Computed values

compound & symmetry & system & functional & remark & result & observed \\
\hline
magnesium aluminate spinel & Fd$\bar{3}$m, no. 227 & temperature: 300 & Boltzmann equation in r2SCAN & - & mean κ$_{lat}$ at T = 300 K obtained by solving the phonon Boltzmann equation with r2SCAN force constants 35.82 W m⁻¹ K⁻¹; lattice thermal conductivity along the least conductive direction at 300 K (BTE, r2SCAN) 35.82 W m⁻¹ K⁻¹; lattice thermal conductivity anisotropy ratio κ$_{max}$/κ$_{min}$ at 300 K (BTE, r2SCAN) 1.00; mean relative phonon linewidth at 300 K (BTE, r2SCAN) 0.77 %; proportion of κ$_L$ due to wave-like phonon tunnelling at 300 K (Boltzmann equation, r2SCAN) 3.38 % & thermal conductivity = 14.6 W/(m K) (spinel, 298 K) \\
TiPdPb & F$\bar{4}$3m, no. 216 & temperature: 300 & Boltzmann equation in r2SCAN & - & mean κ$_{lat}$ at T = 300 K obtained by solving the phonon Boltzmann equation with r2SCAN force constants 9.08 W m⁻¹ K⁻¹; lattice thermal conductivity along the least conductive direction at 300 K (BTE, r2SCAN) 9.08 W m⁻¹ K⁻¹; lattice thermal conductivity anisotropy ratio κ$_{max}$/κ$_{min}$ at 300 K (BTE, r2SCAN) 1.00; mean relative phonon linewidth at 300 K (BTE, r2SCAN) 1.10 %; proportion of κ$_L$ due to wave-like phonon tunnelling at 300 K (Boltzmann equation, r2SCAN) 1.00 % & - \\
Pb$_3$BiNiNb$_3$O$_{13}$ & Cc, no. 9 & temperature: 300 & Boltzmann equation in r2SCAN & without scattering by spins & mean κ$_{lat}$ at T = 300 K obtained by solving the phonon Boltzmann equation with r2SCAN force constants 0.91 W m⁻¹ K⁻¹; lattice thermal conductivity along the least conductive direction at 300 K (BTE, r2SCAN) 0.82 W m⁻¹ K⁻¹; lattice thermal conductivity anisotropy ratio κ$_{max}$/κ$_{min}$ at 300 K (BTE, r2SCAN) 1.21 & - \\
Zn$_3$GaSbTe$_3$ & Pmm2, no. 25 & temperature: 300, grain: 50 & Boltzmann equation in r2SCAN+rVV10 & - & mean κ$_{lat}$ at T = 300 K obtained by solving the phonon Boltzmann equation with r2SCAN force constants 13.20 W m⁻¹ K⁻¹; lattice thermal conductivity along the least conductive direction at 300 K (BTE, r2SCAN) 12.13 W m⁻¹ K⁻¹; lattice thermal conductivity anisotropy ratio κ$_{max}$/κ$_{min}$ at 300 K (BTE, r2SCAN) 1.18; mean relative phonon linewidth at 300 K (BTE, r2SCAN) 0.93 %; proportion of κ$_L$ due to wave-like phonon tunnelling at 300 K (Boltzmann equation, r2SCAN) 0.70 %; average lattice thermal conductivity at 300 K for a grain size of 50 nm (r2SCAN+rVV10) 4.1 W m⁻¹ K⁻¹ & - \\
MgCd3Sb8 & C222 & temperature: 300 & Boltzmann equation in r2SCAN+rVV10 & - & mean κ$_{lat}$ at T = 300 K obtained by solving the phonon Boltzmann equation with r2SCAN force constants 1.46 W m⁻¹ K⁻¹; lattice thermal conductivity along the least conductive direction at 300 K (BTE, r2SCAN) 1.14 W m⁻¹ K⁻¹; lattice thermal conductivity anisotropy ratio κ$_{max}$/κ$_{min}$ at 300 K (BTE, r2SCAN) 1.67; mean relative phonon linewidth at 300 K (BTE, r2SCAN) 2.30 %; proportion of κ$_L$ due to wave-like phonon tunnelling at 300 K (Boltzmann equation, r2SCAN) 6.68 % & - \\
Na$_2$CaTi$_3$W$_3$FeCo$_5$As$_9$ & P31m, no. 157 & temperature: 300 & Boltzmann equation in r2SCAN & - & mean κ$_{lat}$ at T = 300 K obtained by solving the phonon Boltzmann equation with r2SCAN force constants 7.20 W m⁻¹ K⁻¹; minimum over directions of the r2SCAN lattice thermal conductivity (LTC) at 300 K 2.13 W m⁻¹ K⁻¹; r2SCAN anisotropy ratio (max/min) of the lattice thermal conductivity κ$_L$ at 300 K 4.6; mean fractional phonon linewidth ⟨Γ/ω⟩ at T = 300 K from r²SCAN 0.7 %; proportion of κ$_L$ due to wave-like phonon tunnelling at 300 K (Boltzmann equation, r2SCAN) 8.31 % & - \\
NiPtSe$_2$Br$_2$ & P$\bar{3}$m1, no. 164 & temperature: 300 & Boltzmann equation in r2SCAN+rVV10 & without scattering by spins & mean κ$_{lat}$ at T = 300 K obtained by solving the phonon Boltzmann equation with r2SCAN force constants 16.21 W m⁻¹ K⁻¹; lattice thermal conductivity along the least conductive direction at 300 K (BTE, r2SCAN) 0.59 W m⁻¹ K⁻¹; lattice thermal conductivity anisotropy κ$_{max}$/κ$_{min}$ at 300 K (dispersion-corrected r2SCAN) 40.7 & - \\
Li6LaSb3 & R-3m & temperature: 300 & Boltzmann equation in r2SCAN & - & mean κ$_{lat}$ at T = 300 K obtained by solving the phonon Boltzmann equation with r2SCAN force constants 1.95 W m⁻¹ K⁻¹; lattice thermal conductivity along the least conductive direction at 300 K (BTE, r2SCAN) 1.56 W m⁻¹ K⁻¹; lattice thermal conductivity anisotropy ratio κ$_{max}$/κ$_{min}$ at 300 K (BTE, r2SCAN) 1.38; mean relative phonon linewidth at 300 K (BTE, r2SCAN) 4.30 %; proportion of κ$_L$ due to wave-like phonon tunnelling at 300 K (Boltzmann equation, r2SCAN) 12.00 % & - \\
ordered Mg$_{0.125}$Cd$_{0.875}$Te$_2$ & R$\bar{3}$, no. 148 & temperature: 300 & Boltzmann equation in r2SCAN+rVV10 & - & mean κ$_{lat}$ at T = 300 K obtained by solving the phonon Boltzmann equation with r2SCAN force constants 0.71 W m⁻¹ K⁻¹; lattice thermal conductivity along the least conductive direction at 300 K (BTE, r2SCAN) 0.69 W m⁻¹ K⁻¹; lattice thermal conductivity anisotropy ratio κ$_{max}$/κ$_{min}$ at 300 K (BTE, r2SCAN) 1.07; mean relative phonon linewidth at 300 K (BTE, r2SCAN) 6.15 %; proportion of κ$_L$ due to wave-like phonon tunnelling at 300 K (Boltzmann equation, r2SCAN) 29.14 % & - \\
Cu$_2$ZnSiTe$_4$ & I$\bar{4}$, no. 82 & temperature: 300 & Boltzmann equation in r2SCAN & - & mean κ$_{lat}$ at T = 300 K obtained by solving the phonon Boltzmann equation with r2SCAN force constants 7.66 W m⁻¹ K⁻¹; lattice thermal conductivity along the least conductive direction at 300 K (BTE, r2SCAN) 7.49 W m⁻¹ K⁻¹; lattice thermal conductivity anisotropy ratio κ$_{max}$/κ$_{min}$ at 300 K (BTE, r2SCAN) 1.03; mean relative phonon linewidth at 300 K (BTE, r2SCAN) 1.20 %; proportion of κ$_L$ due to wave-like phonon tunnelling at 300 K (Boltzmann equation, r2SCAN) 1.00 % & - \\
Al2SnO5 & C2/c & temperature: 300, grain: 20 & Boltzmann equation in r2SCAN & - & mean κ$_{lat}$ at T = 300 K obtained by solving the phonon Boltzmann equation with r2SCAN force constants 12.87 W m⁻¹ K⁻¹; lattice thermal conductivity along the least conductive direction at 300 K (BTE, r2SCAN) 12.01 W m⁻¹ K⁻¹; lattice thermal conductivity anisotropy ratio κ$_{max}$/κ$_{min}$ at 300 K (BTE, r2SCAN) 1.19; mean relative phonon linewidth at 300 K (BTE, r2SCAN) 1.29 %; proportion of κ$_L$ due to wave-like phonon tunnelling at 300 K (Boltzmann equation, r2SCAN) 4.13 %; average lattice thermal conductivity at 300 K for a grain size of 20 nm (r2SCAN) 4.7 W m⁻¹ K⁻¹ & - \\
KZnAs & P6$_3$/mmc, no. 194 & temperature: 300 & Boltzmann equation in r2SCAN & - & mean κ$_{lat}$ at T = 300 K obtained by solving the phonon Boltzmann equation with r2SCAN force constants 4.01 W m⁻¹ K⁻¹; minimum over directions of the r2SCAN lattice thermal conductivity (LTC) at 300 K 1.46 W m⁻¹ K⁻¹; r2SCAN anisotropy ratio (max/min) of the lattice thermal conductivity κ$_L$ at 300 K 3.6; mean fractional phonon linewidth ⟨Γ/ω⟩ at T = 300 K from r²SCAN 2.1 %; proportion of κ$_L$ due to wave-like phonon tunnelling at 300 K (Boltzmann equation, r2SCAN) 1.69 % & - \\
W2Si2AsP5 & P3m1 & temperature: 300 & Boltzmann equation in r2SCAN+rVV10 & - & mean κ$_{lat}$ at T = 300 K obtained by solving the phonon Boltzmann equation with r2SCAN force constants 60.32 W m⁻¹ K⁻¹; lattice thermal conductivity along the least conductive direction at 300 K (BTE, r2SCAN) 2.08 W m⁻¹ K⁻¹; lattice thermal conductivity anisotropy κ$_{max}$/κ$_{min}$ at 300 K (dispersion-corrected r2SCAN) 43.0; mean phonon Γ/ω (r2SCAN+vdW, 300 K) 0.2 %; proportion of κ$_L$ due to wave-like phonon tunnelling at 300 K (Boltzmann equation, r2SCAN) 0.00 % & - \\
MgZn$_2$As$_2$ & P4$_2$/nmc, no. 137 & - & Boltzmann equation in r2SCAN & - & mean κ$_{lat}$ at T = 300 K obtained by solving the phonon Boltzmann equation with r2SCAN force constants 1.76 W m⁻¹ K⁻¹; lattice thermal conductivity along the least conductive direction at 300 K (BTE, r2SCAN) 1.69 W m⁻¹ K⁻¹; lattice thermal conductivity anisotropy ratio κ$_{max}$/κ$_{min}$ at 300 K (BTE, r2SCAN) 1.06; mean relative phonon linewidth at 300 K (BTE, r2SCAN) 4.34 %; proportion of κ$_L$ due to wave-like phonon tunnelling at 300 K (Boltzmann equation, r2SCAN) 19.30 % & - \\
Cs$_2$AgIn$_2$GaTe$_6$ & C2/c, no. 15 & temperature: 300 & Boltzmann equation in r2SCAN & - & mean κ$_{lat}$ at T = 300 K obtained by solving the phonon Boltzmann equation with r2SCAN force constants 0.34 W m⁻¹ K⁻¹; lattice thermal conductivity along the least conductive direction at 300 K (BTE, r2SCAN) 0.21 W m⁻¹ K⁻¹; lattice thermal conductivity anisotropy ratio κ$_{max}$/κ$_{min}$ at 300 K (BTE, r2SCAN) 1.86; mean fractional phonon linewidth ⟨Γ/ω⟩ at T = 300 K from r²SCAN 3.5 %; relative coherence contribution to the lattice thermal conductivity at 300 K (r2SCAN) 36 % & - \\
ZnGa$_4$P$_4$S & R3m, no. 160 & temperature: 300, grain: 20 & Boltzmann equation in r2SCAN & - & mean κ$_{lat}$ at T = 300 K obtained by solving the phonon Boltzmann equation with r2SCAN force constants 34.84 W m⁻¹ K⁻¹; lattice thermal conductivity along the least conductive direction at 300 K (BTE, r2SCAN) 30.97 W m⁻¹ K⁻¹; lattice thermal conductivity anisotropy ratio κ$_{max}$/κ$_{min}$ at 300 K (BTE, r2SCAN) 1.19; mean relative phonon linewidth at 300 K (BTE, r2SCAN) 0.85 %; proportion of κ$_L$ due to wave-like phonon tunnelling at 300 K (Boltzmann equation, r2SCAN) 0.43 %; average lattice thermal conductivity at 300 K for a grain size of 20 nm (r2SCAN) 4.69 W m⁻¹ K⁻¹ & - \\
cubic ZnIn2S4 & Fd-3m & temperature: 300, grain: 20 & Boltzmann equation in r2SCAN+rVV10 & - & mean κ$_{lat}$ at T = 300 K obtained by solving the phonon Boltzmann equation with r2SCAN force constants 7.24 W m⁻¹ K⁻¹; lattice thermal conductivity along the least conductive direction at 300 K (BTE, r2SCAN) 7.24 W m⁻¹ K⁻¹; lattice thermal conductivity anisotropy ratio κ$_{max}$/κ$_{min}$ at 300 K (BTE, r2SCAN) 1.00; mean relative phonon linewidth at 300 K (BTE, r2SCAN) 2.39 %; proportion of κ$_L$ due to wave-like phonon tunnelling at 300 K (Boltzmann equation, r2SCAN) 4.97 %; average lattice thermal conductivity at 300 K for a grain size of 20 nm (r2SCAN+rVV10) 1.71 W m⁻¹ K⁻¹ & - \\
Tl$_2$Pd$_5$Se$_6$ & P4$_2$/mnm, no. 136 & temperature: 300 & Boltzmann equation in r2SCAN & without scattering by electrons; metallic, and in good metals electrons carry most of the heat; the lattice part leaves out scattering by electrons, so may be too high & mean κ$_{lat}$ at T = 300 K obtained by solving the phonon Boltzmann equation with r2SCAN force constants 1.12 W m⁻¹ K⁻¹; lattice thermal conductivity along the least conductive direction at 300 K (BTE, r2SCAN) 1.10 W m⁻¹ K⁻¹; lattice thermal conductivity anisotropy ratio κ$_{max}$/κ$_{min}$ at 300 K (BTE, r2SCAN) 1.04 & - \\
CuAu3O6 & P1 & temperature: 300 & Boltzmann equation in r2SCAN & - & mean κ$_{lat}$ at T = 300 K obtained by solving the phonon Boltzmann equation with r2SCAN force constants 27.81 W m⁻¹ K⁻¹; lattice thermal conductivity along the least conductive direction at 300 K (BTE, r2SCAN) 14.66 W m⁻¹ K⁻¹; lattice thermal conductivity anisotropy ratio κ$_{max}$/κ$_{min}$ at 300 K (BTE, r2SCAN) 2.50; mean relative phonon linewidth at 300 K (BTE, r2SCAN) 0.49 %; proportion of κ$_L$ due to wave-like phonon tunnelling at 300 K (Boltzmann equation, r2SCAN) 0.20 % & - \\
AgInMo2O8 & P2/c & temperature: 300 & Boltzmann equation in r2SCAN & - & mean κ$_{lat}$ at T = 300 K obtained by solving the phonon Boltzmann equation with r2SCAN force constants 2.13 W m⁻¹ K⁻¹; lattice thermal conductivity along the least conductive direction at 300 K (BTE, r2SCAN) 1.45 W m⁻¹ K⁻¹; lattice thermal conductivity anisotropy ratio κ$_{max}$/κ$_{min}$ at 300 K (BTE, r2SCAN) 2.26; mean fractional phonon linewidth ⟨Γ/ω⟩ at T = 300 K from r²SCAN 2.7 %; relative coherence contribution to the lattice thermal conductivity at 300 K (r2SCAN) 19 % & - \\
NaCa2ScO4 & Cmmm & temperature: 300, grain: 20 & Boltzmann equation in r2SCAN & - & mean κ$_{lat}$ at T = 300 K obtained by solving the phonon Boltzmann equation with r2SCAN force constants 10.47 W m⁻¹ K⁻¹; lattice thermal conductivity along the least conductive direction at 300 K (BTE, r2SCAN) 9.30 W m⁻¹ K⁻¹; lattice thermal conductivity anisotropy ratio κ$_{max}$/κ$_{min}$ at 300 K (BTE, r2SCAN) 1.33; mean relative phonon linewidth at 300 K (BTE, r2SCAN) 1.87 %; proportion of κ$_L$ due to wave-like phonon tunnelling at 300 K (Boltzmann equation, r2SCAN) 4.01 %; average lattice thermal conductivity at 300 K for a grain size of 20 nm (r2SCAN) 4.5 W m⁻¹ K⁻¹ & - \\
La$_2$Be$_2$SiO$_7$ & P$\bar{4}$2$_1$m, no. 113 & temperature: 300 & Boltzmann equation in r2SCAN & - & mean κ$_{lat}$ at T = 300 K obtained by solving the phonon Boltzmann equation with r2SCAN force constants 7.48 W m⁻¹ K⁻¹; minimum over directions of the r2SCAN lattice thermal conductivity (LTC) at 300 K 7.20 W m⁻¹ K⁻¹; lattice thermal conductivity anisotropy ratio κ$_{max}$/κ$_{min}$ at 300 K (BTE, r2SCAN) 1.11; mean relative phonon linewidth at 300 K (BTE, r2SCAN) 1.98 %; proportion of κ$_L$ due to wave-like phonon tunnelling at 300 K (Boltzmann equation, r2SCAN) 7.37 % & - \\
BaSnTeO6 & P312 & temperature: 300 & Boltzmann equation in r2SCAN & - & mean κ$_{lat}$ at T = 300 K obtained by solving the phonon Boltzmann equation with r2SCAN force constants 6.63 W m⁻¹ K⁻¹; minimum over directions of the r2SCAN lattice thermal conductivity (LTC) at 300 K 3.79 W m⁻¹ K⁻¹; r2SCAN anisotropy ratio (max/min) of the lattice thermal conductivity κ$_L$ at 300 K 2.1; mean fractional phonon linewidth ⟨Γ/ω⟩ at T = 300 K from r²SCAN 1.1 %; proportion of κ$_L$ due to wave-like phonon tunnelling at 300 K (Boltzmann equation, r2SCAN) 2.23 % & - \\
KAl$_3$SnP$_4$ & R3m, no. 160 & temperature: 300 & Boltzmann equation in r2SCAN+rVV10 & - & mean κ$_{lat}$ at T = 300 K obtained by solving the phonon Boltzmann equation with r2SCAN force constants 11.86 W m⁻¹ K⁻¹; lattice thermal conductivity along the least conductive direction at 300 K (dispersion-corrected r2SCAN) 2.10 W m⁻¹ K⁻¹; lattice thermal conductivity anisotropy κ$_{max}$/κ$_{min}$ at 300 K (dispersion-corrected r2SCAN) 8; mean phonon Γ/ω (r2SCAN+vdW, 300 K) 0.5 %; proportion of κ$_L$ due to wave-like phonon tunnelling at 300 K (Boltzmann equation, r2SCAN) 0.62 % & - \\
Ga3AlN4 & P-43m & temperature: 300 & Boltzmann equation in r2SCAN & - & mean κ$_{lat}$ at T = 300 K obtained by solving the phonon Boltzmann equation with r2SCAN force constants 126.66 W m⁻¹ K⁻¹; minimum over directions of the r2SCAN lattice thermal conductivity (LTC) at 300 K 127 W m⁻¹ K⁻¹; lattice thermal conductivity anisotropy ratio κ$_{max}$/κ$_{min}$ at 300 K (BTE, r2SCAN) 1.00; mean relative phonon linewidth at 300 K (BTE, r2SCAN) 0.35 %; proportion of κ$_L$ due to wave-like phonon tunnelling at 300 K (Boltzmann equation, r2SCAN) 0.58 % & - \\
GaSi$_4$C$_4$N & R3m, no. 160 & temperature: 300 & Boltzmann equation in r2SCAN & - & mean κ$_{lat}$ at T = 300 K obtained by solving the phonon Boltzmann equation with r2SCAN force constants 169.62 W m⁻¹ K⁻¹; minimum over directions of the r2SCAN lattice thermal conductivity (LTC) at 300 K 76.1 W m⁻¹ K⁻¹; lattice thermal conductivity anisotropy ratio κ$_{max}$/κ$_{min}$ at 300 K (BTE, r2SCAN) 2.84; mean relative phonon linewidth at 300 K (BTE, r2SCAN) 0.19 %; proportion of κ$_L$ due to wave-like phonon tunnelling at 300 K (Boltzmann equation, r2SCAN) 0.05 % & - \\
tetragonal scheelite bismuth vanadate & - & temperature: 300 & Boltzmann equation in r2SCAN & - & mean κ$_{lat}$ at T = 300 K obtained by solving the phonon Boltzmann equation with r2SCAN force constants 1.59 W m⁻¹ K⁻¹; lattice thermal conductivity along the least conductive direction at 300 K (BTE, r2SCAN) 1.31 W m⁻¹ K⁻¹; lattice thermal conductivity anisotropy ratio κ$_{max}$/κ$_{min}$ at 300 K (BTE, r2SCAN) 1.32; mean relative phonon linewidth at 300 K (BTE, r2SCAN) 7.01 %; proportion of κ$_L$ due to wave-like phonon tunnelling at 300 K (Boltzmann equation, r2SCAN) 40.74 % & BiVO4 (C2/c): thermal conductivity = 1.74 W/(m K) (polycrystal, 96% dense, 295 K, laser flash diffusivity with DSC heat capacity) \\
La$_2$Zr$_2$O$_5$S$_2$ & I4/mmm, no. 139 & temperature: 300 & Boltzmann equation in r2SCAN & - & mean κ$_{lat}$ at T = 300 K obtained by solving the phonon Boltzmann equation with r2SCAN force constants 7.67 W m⁻¹ K⁻¹; minimum over directions of the r2SCAN lattice thermal conductivity (LTC) at 300 K 4.10 W m⁻¹ K⁻¹; lattice thermal conductivity anisotropy ratio κ$_{max}$/κ$_{min}$ at 300 K (BTE, r2SCAN) 2.30; mean relative phonon linewidth at 300 K (BTE, r2SCAN) 2.20 %; proportion of κ$_L$ due to wave-like phonon tunnelling at 300 K (Boltzmann equation, r2SCAN) 3.00 % & - \\
ScSI & Pmmn, no. 59 & temperature: 300 & Boltzmann equation in r2SCAN+rVV10 & - & mean κ$_{lat}$ at T = 300 K obtained by solving the phonon Boltzmann equation with r2SCAN force constants 4.21 W m⁻¹ K⁻¹; lattice thermal conductivity along the least conductive direction at 300 K (BTE, r2SCAN) 0.69 W m⁻¹ K⁻¹; lattice thermal conductivity anisotropy κ$_{max}$/κ$_{min}$ at 300 K (dispersion-corrected r2SCAN) 9.9; mean phonon Γ/ω (r2SCAN+vdW, 300 K) 1.9 %; proportion of κ$_L$ due to wave-like phonon tunnelling at 300 K (Boltzmann equation, r2SCAN) 3.00 % & - \\
Cu$_2$GeO$_3$ & P$\bar{1}$, no. 2 & temperature: 300 & Boltzmann equation in r2SCAN & without scattering by electrons & mean κ$_{lat}$ at T = 300 K obtained by solving the phonon Boltzmann equation with r2SCAN force constants 5.29 W m⁻¹ K⁻¹; lattice thermal conductivity along the least conductive direction at 300 K (BTE, r2SCAN) 1.85 W m⁻¹ K⁻¹; lattice thermal conductivity anisotropy ratio κ$_{max}$/κ$_{min}$ at 300 K (BTE, r2SCAN) 4.05 & - \\
Li$_2$Si$_{13}$C$_{13}$ & R3m, no. 160 & temperature: 300 & Boltzmann equation in r2SCAN & - & mean κ$_{lat}$ at T = 300 K obtained by solving the phonon Boltzmann equation with r2SCAN force constants 82.66 W m⁻¹ K⁻¹; mean relative phonon linewidth at 300 K (BTE, r2SCAN) 0.24 %; proportion of κ$_L$ due to wave-like phonon tunnelling at 300 K (Boltzmann equation, r2SCAN) 0.84 % & - \\
Ba3Al2Sb4 & Pnnm & temperature: 300 & Boltzmann equation in r2SCAN & - & mean κ$_{lat}$ at T = 300 K obtained by solving the phonon Boltzmann equation with r2SCAN force constants 2.00 W m⁻¹ K⁻¹; lattice thermal conductivity along the least conductive direction at 300 K (BTE, r2SCAN) 1.37 W m⁻¹ K⁻¹; lattice thermal conductivity anisotropy ratio κ$_{max}$/κ$_{min}$ at 300 K (BTE, r2SCAN) 2.10; mean relative phonon linewidth at 300 K (BTE, r2SCAN) 1.39 %; proportion of κ$_L$ due to wave-like phonon tunnelling at 300 K (Boltzmann equation, r2SCAN) 5.91 % & - \\